Q: What does r2SCAN+rVV10 give for AcPdScTe3 in P21/m, monoclinic?
A: The DOS(EF) (with SOC) is 0.05 per eV per atom.

Q: What does r2SCAN give for Na2HfSi2O7 in P-1, triclinic?
A: The Vzz at the Hf nucleus is -8.82 ×10²¹ V/m², the quadrupole asymmetry parameter for hafnium is 0.98, the Hf quadrupolar coupling constant CQ (absolute value) is 719 MHz and the highest zero-field quadrupole resonance frequency of the Hf nuclei is 138 MHz.

Task: estimate the r2SCAN result for LaCuTa2O7Br in P4/mmm, tetragonal.
Answer: average electron effective mass 1.60 m_0

Task: estimate the r2SCAN result for Sc2Ga5Al in Pbam, orthorhombic.
Answer: Al quadrupolar coupling constant CQ (absolute value) 6.84 MHz and highest zero-field quadrupole resonance frequency of the Al nuclei 2.05 MHz

Task: estimate the r2SCAN+rVV10 result for EuLuCuTe3 in Cmcm, orthorhombic.
Answer: shortest Cu–Te bond length 2.62 angstrom, shortest Lu–Te bond length 3.00 angstrom and shortest Eu–Te bond length 3.28 angstrom

Q: What does r2SCAN+rVV10 shifted to the HSE06 gap give for RbEuI3 in Cmcm, orthorhombic?
A: The refractive index extrapolated to infinite wavelength is 1.81, the electronic dielectric constant is 3.28, the RI at 589 nm is 1.85, the double refraction at long wavelengths is 0.026, the Δn(589 nm) is 0.038 and the νd is 24.

Task: estimate the r2SCAN result for TiTaPd6 in P4/mmm, tetragonal.
Answer: Ti 3d projected DOS at the Fermi level (states/eV per Ti atom) 2.61, Ta 5d projected DOS at the Fermi level (states/eV per Ta atom) 1.29 and Pd 4d projected DOS at the Fermi level (states/eV per Pd atom) 0.20

Experimentally, C10H10O2 (P-1) has a volume of 9.64 Å³/atom (100 K, diffraction).
Q: What does r2SCAN+rVV10 give for C10H10O2 in P-1?
A: The average volume per atom is 9 Å3/atom.

Task: estimate the r2SCAN+rVV10 result for KAg2Zn2Cl7 in R32, rhombohedral.
Answer: K 3p electron count per atom (filled states) 6.0, occupied K 3p band center relative to the valence band maximum -11.83 eV, Ag 4d electron count per atom (filled states) 9.9, occupied Ag 4d band center relative to the valence band maximum -1.48 eV, Zn 3d electron count per atom (filled states) 10 and occupied Zn 3d band center relative to the valence band maximum -5.49 eV

Q: What does r2SCAN give for HoErCF2 in P3m1, trigonal?
A: The enthalpy of formation is -2.8 eV atom⁻¹.

Task: estimate the r2SCAN result for Ca2ZnAs2 in Ibam, orthorhombic.
Answer: energy above hull (E_hull) 37 meV atom⁻¹, atomisation energy per atom 3.40 eV atom⁻¹ and ρ_calc 4.14 g/cm^3

Q: What does r2SCAN give for Ba2CaTeO6 in Fm-3m?
A: The Ba 5p electron count per atom (filled states) is 5.9, the occupied Ba 5p band center relative to the valence band maximum is -10.65 eV, the Te 5s electron count per atom (filled states) is 0.6, the occupied Te 5s band center relative to the valence band maximum is -8.61 eV, the Te 5p electron count per atom (filled states) is 1.2 and the occupied Te 5p band center relative to the valence band maximum is -4.73 eV.